Calculated properties

Within rev-vdW-DF2, Zr₃TaC₂N₂ [R3̄m, #166] is found to have a DOS within ~0.2 eV of EF of 0.302 states/eV per atom.
Within DFT (r2SCAN), strontium zincate [Pnma, #62] (pressure: 8 GPa) is found to have a volume of 13 Å^3/atom. Measurements on SrZnO2 (Pnma) at ambient pressure find a volume of 13.90 Å³/atom (diffraction).
Within HSE06+D3(BJ), 3R-niobium(IV) sulfide [R3m, #160] (under +3% shear between [112̄0] and [0001]) is found to have a min. optical phonon freq. at Γ (imag. as negative) of 235.0 1/cm.
In₂SbBi [I4̄2d, #122] was studied in hybrid DFT (HSE06), where its volume equals 37 Å^3/atom.